Formula & Symmetry & Case & Method & Remark & Result & observed \\
\hline
Al2AsSb & P3m1 & neutral Sb vacancy (site 1 of 2), 32-atom cell, from the pure elements & r²SCAN+D3(BJ)-ATM & - & defect formation energy 3.7 eV & - \\
AgCuS & Cmcm & - & r2SCAN meta-GGA & - & unit-cell parameter a 3.931 Å; b 6.764 Å; c 8.271 Å & a = 4.06, b = 6.66, c = 7.99 Å (diffraction, on the paper's own axes) \\
WMo3Se6Te2 & Imm2 & neutral Se vacancy (site 2 of 3), 24-atom cell, from the pure elements & HSE06 hybrid DFT & doubtful: it includes the strain energy of another functional's geometry & defect formation energy 3.4 eV & - \\
(11-20) Y2TeS surface & P63/mmc & 6.0 Å thick layer & r²SCAN+SOC & doubtful: it includes the strain energy of another functional's geometry & surface energy σ 0.9 J/m^2 & - \\